First-principles data

We ran DFT-LDA on YAu<sub>2</sub>Tl in #225 (at p = 0.5 GPa) and found that its V/N is 20 Å3/atom. We ran PET-OMAD-S (machine-learned potential) on CuGaAsCl in #24 (remark: without LO-TO splitting) and found that its highest optical phonon frequency at Γ is 308 1/cm. We ran PBE0 on SnGeHf2O8 in Cmm2 and found that its theoretical lowest direct bandgap is 4.740 eV. We ran PET-MAD-S 1.6 (machine-learned potential) on ZnSiPAs in #160 (remark: without LO-TO splitting) and found that its highest optical phonon frequency at Γ is 458 1/cm. We ran SCAN on lanarkite (Pb<sub>2</sub>SO<sub>5</sub>) and found that its V/N is 15 Å3/atom. As measured, it has a volume of 15.39 Å³/atom (diffraction). We ran DFT (PBEsol) on TaRu<sub>2</sub>Ag in #225 (at p = 15 GPa) and found that its DOS near E<sub>F</sub> (about ±0.2 eV) is 1.213 states/eV per atom and its average Fermi velocity is 3.315 10⁵ m/s. When InFeSe<sub>2</sub> in #140 is calculated with MACE-MPA-0 (machine-learned potential), the V/N is 24 Å3/atom. We ran PBE+D3(BJ) on SnZnO<sub>2</sub> in #99 (remark: doubtful) and found that its directionally averaged hole effective mass (harmonic mean) is 1.098 mₑ.